First-principles data

compound	space group	system	theory	remark	result	measured
Hf3NbC2N2	Cmmm	-	HSE06 hybrid DFT	-	mean density of states in a window of roughly ±0.2 eV centred on EF 0.245 states/eV per atom	-
KAsO₃	#148	-	DD-RSH-CAM	-	calculated bandgap energy 7.1 eV	-
SnVTi₂	#123	at the lattice parameters of Ti₂TaSn	r2SCAN meta-GGA	-	average nearest-neighbor distance 2.821 angstrom; average nearest-neighbor distance at the 14-coordinate V site 3.012 angstrom	-
GaAlN₂	#129	4/4 superlattice	DFT (PBEsol)	-	directionally averaged lattice thermal conductivity κL at room temperature 11.96 W/(m K); lattice contribution to the thermal conductivity normal to the c axis at room temperature 12.48 W/(m K); lattice thermal conductivity parallel to c (300 K) 10.90 W/(m K); mean phonon thermal conductivity κph at room temperature, excluding phonon-isotope scattering 12.01 W/(m K)	-
GaBAl₄N₆	#8	-	DFT (PBEsol)	-	E_form -1.2 eV atom⁻¹	-
Zn₄CuHf	#191	at the lattice parameters of HfPdZn₄	r2SCAN meta-GGA	-	ρλ along the c-axis 8.034 10⁻¹⁶ Ω m²	-
Ga2SSe2	Imm2	+2% biaxial strain in the (001) plane	M06	-	calculated lowest direct bandgap 2.953 eV	-
Cu₄Zr₃Ge₂	#189	-	r2SCAN meta-GGA	-	E_form -0.5 eV atom⁻¹	-
Ta4Mo3	P6/mmm	-	HSE06 hybrid DFT	without LO-TO splitting	highest Γ-point phonon frequency 316 cm^-1	-
PbBr₂	#136	-	HSE06 hybrid DFT	-	average volume per atom 39 Å3/atom	PbBr2 (Pnma): volume 30.32 Å³/atom (diffraction)
Sn₂VS₅Se	#156	-	PBEsol+DMFT	-	calculated bandgap energy 0.0 eV	-
Ag₂B	#58	-	r2SCAN meta-GGA	-	E_form 0.8 eV atom⁻¹	-